{"compound": "PdCuIn2 intermetallic", "space_group": "P-6m2", "method": "r2SCAN meta-GGA", "DOS within ~0.2 eV of E_F [states/eV per atom]": 0.427}
{"compound": "Ca2WO4", "space_group": "I4/mmm", "method": "PET-OMat-S (machine-learned potential)", "average volume per atom [Å^3/atom]": 14.1}
{"compound": "WRh3 intermetallic", "space_group": "P63/mmc", "experiment": "volume = 14.00 Å³/atom (diffraction)", "method": "r2SCAN meta-GGA", "average volume per atom [Å^3/atom]": 14.1}
{"compound": "ordered MgS0.8Te0.2", "space_group": "I-4", "method": "DD-RSH-CAM", "calculated electronic band gap [eV]": 4.46}
{"compound": "Al4Ga4P5As3", "space_group": "Pmm2", "method": "M11-L", "strong-absorption onset (α = 10 μm⁻¹) [eV]": 2.911, "reflectivity R(λ = 589 nm) [%]": 29.22, "refractive index at 589 nm": 3.352, "imaginary part of the refractive index at 589 nm": 0.049, "refractive index at 193 nm": 1.661, "imaginary part of the refractive index at 193 nm": 2.784}
{"compound": "Ba3Sn2O7 (barium tin oxide)", "space_group": "Cmmm", "system": "(100)-plane biaxial strain: -0.8%", "method": "r2SCAN meta-GGA", "strain energy per atom [meV per atom]": 1.140, "mean in-plane stress (negative in compression) [GPa]": -1.106}
{"compound": "W4NiGaS8 (tungsten nickel gallium sulfide)", "space_group": "F-43m", "method": "MACE-MPA-0 (machine-learned potential)", "minimum optical phonon frequency ω_min at the Γ point (imaginary modes negative) [cm⁻¹]": 94.83}
{"compound": "WCo3 intermetallic", "space_group": "R-3m", "method": "r2SCAN meta-GGA", "magnetic moment per atom [μB per atom]": 0.36}
{"compound": "TiCoNi2Al4", "space_group": "P4/mmm", "method": "r²SCAN+SOC", "DOS within ~0.2 eV of E_F [states/eV per atom]": 0.494}
{"compound": "C9H14I6N2O4", "space_group": "P21", "method": "HSE06+D3(BJ)", "calculated electronic band gap [eV]": 3.14}
{"compound": "TiNbCo2Si4 (titanium niobium cobalt silicide)", "space_group": "P-4m2", "method": "SevenNet-0 (machine-learned potential)", "single-crystal elastic constant C44 [GPa]": 38.60, "Poisson's ratio (Hill)": 0.401}
{"compound": "Pd3Al", "space_group": "Fm-3m", "method": "optB86b-vdW", "DOS within ~0.2 eV of E_F [states/eV per atom]": 0.389, "average v_F [10⁵ m/s]": 6.245}
{"compound": "H-phase AlTi2C", "system": "-3% uniaxial deformation along [1-100]", "method": "SevenNet-0 (machine-learned potential)", "average volume per atom [Å^3/atom]": 13.8}
{"compound": "CrInTe4 (chromium indium telluride)", "space_group": "P2/m", "method": "DFT (PBEsol)", "average volume per atom [Å^3/atom]": 27.2}
{"compound": "Al4N2PSb", "space_group": "R3m", "method": "r²SCAN+rVV10", "DOS within ~0.2 eV of E_F [states/eV per atom]": 0.172}
{"compound": "MnPd4Pt intermetallic", "space_group": "C2/m", "system": "(001)-plane biaxial strain: +3%", "method": "CHGNet 0.3.0 (machine-learned potential)", "strain energy per atom [meV per atom]": 13.50, "mean in-plane stress (negative in compression) [GPa]": 4.429}
{"compound": "CaPt4In2Sn intermetallic", "space_group": "R-3m", "method": "HSE03", "calculated electronic band gap [eV]": 0.00}
{"compound": "CuBiO2 (copper bismuth oxide)", "space_group": "Pma2", "system": "5 GPa", "method": "rev-vdW-DF2", "average volume per atom [Å^3/atom]": 13.9}
{"compound": "La3CuHfS7 (lanthanum copper hafnium sulfide)", "space_group": "P63", "method": "DFT (PBEsol)", "E_f [eV atom⁻¹]": -1.83}
{"compound": "WZnGa2 intermetallic", "space_group": "I-4m2", "method": "DFT (PBEsol)", "minimum optical phonon frequency ω_min at the Γ point (imaginary modes negative) [cm⁻¹]": 75.87}
{"compound": "lanthanum oxide (La2O3)", "space_group": "Pnma", "system": "(100)-plane biaxial strain: +1%", "experiment": "unstrained La2O3 (P-3m1): band gap = 6.0 eV", "method": "TASK", "calculated electronic band gap [eV]": 3.81}
{"compound": "La2Pd4Pt2Ga intermetallic", "space_group": "C2/m", "method": "HSE06 hybrid DFT", "remark": "doubtful: it includes the strain energy of another functional's geometry", "E_f [eV atom⁻¹]": -1.05}
{"compound": "C2H6N10O2", "space_group": "P-1", "system": "at 4 GPa", "method": "rVV10", "minimum optical phonon frequency ω_min at the Γ point (imaginary modes negative) [cm⁻¹]": 71.57}
{"compound": "CdSnS", "space_group": "P3m1", "system": "+2.4% biaxial strain in the (0001) plane", "method": "DFT (PBEsol)", "DOS within ~0.2 eV of E_F [states/eV per atom]": 0.328, "average v_F [10⁵ m/s]": 7.167, "strain energy per atom [meV per atom]": 4.117, "mean in-plane stress (negative in compression) [GPa]": 1.176}